Simulation summary

Compound & Symmetry & System & Theory & Remark & Result & lab value \\
\hline
Hf$_5$Pt$_3$ & P$\bar{4}$m2 & - & HSE06 hybrid DFT & without LO-TO splitting & top optical phonon 237 cm⁻¹ & - \\
LaHf2Ga2 & I4/mmm & - & r2SCAN+rVV10 & - & energy of formation -0.42 eV per atom & - \\
Hg$_2$GeTe$_4$ & I$\bar{4}$ & - & rev-vdW-DF2 & - & volume 34.0 Å³ per atom & - \\
MnIn & Pm$\bar{3}$m & - & r2SCAN meta-GGA & not the ground state & volume 18.1 Å³ per atom & - \\
Pt$_2$AgCu$_3$ & P4/mmm & - & EAM (force field) & doubtful: it relaxed to a cell whose proportions differ from the given one's by over 8% & lowest optical phonon at the zone centre (negative if imaginary) 60.24 cm⁻¹ & - \\
ordered W$_{0.4}$Mo$_{0.6}$C & P$\bar{6}$m2 & - & GGA-PBEsol & - & volume 10.2 Å³ per atom & - \\
FeNiAs & P$\bar{6}$2m & - & PBEsol+SOC & not the ground state & net moment 0.74 μB per atom & - \\
chalcopyrite zinc germanium diarsenide & - & - & r2SCAN+rVV10 & - & volume 22.3 Å³ per atom & volume 22.40 Å³/atom (diffraction) \\
AlPt & P4/mmm & - & AM05 & - & volume 14.3 Å³ per atom & - \\
hR24-WB3 & R-3m & - & PET-OMAD-S (machine-learned potential) & without LO-TO splitting & top optical phonon 980 cm⁻¹ & - \\
InAl$_4$PSb$_4$ & I$\bar{4}$ & - & GGA-PBEsol & without LO-TO splitting & top optical phonon 386 cm⁻¹ & - \\
Mo$_6$PtGa & Pm$\bar{3}$ & - & PET-OMat-S (machine-learned potential) & - & longitudinal speed of sound in a polycrystal 5.446 km/s; transverse speed of sound in a polycrystal 2.725 km/s; elastic Debye temperature 364.8 K & - \\
CaZn$_2$Al$_2$Se$_6$ & P1 & - & PET-OMAD-S (machine-learned potential) & without LO-TO splitting & top optical phonon 374 cm⁻¹ & - \\
magnesium iron hexahydride (Mg$_2$FeH$_6$) & Fm$\bar{3}$m & under an applied pressure of 20 GPa & r2SCAN meta-GGA & - & volume 6.0 Å³ per atom & Mg2FeH6 (Fm-3m) at ambient pressure: volume 7.38 Å³/atom (diffraction) \\
Pb$_4$Cd$_2$S$_3$Se$_3$ & C2/m & - & r2SCAN meta-GGA & - & energy of formation -0.67 eV per atom & - \\
Heusler MnPd$_2$In & - & biaxially strained by -0.75% in the (001) plane & GGA-PBEsol & - & volume 15.7 Å³ per atom & - \\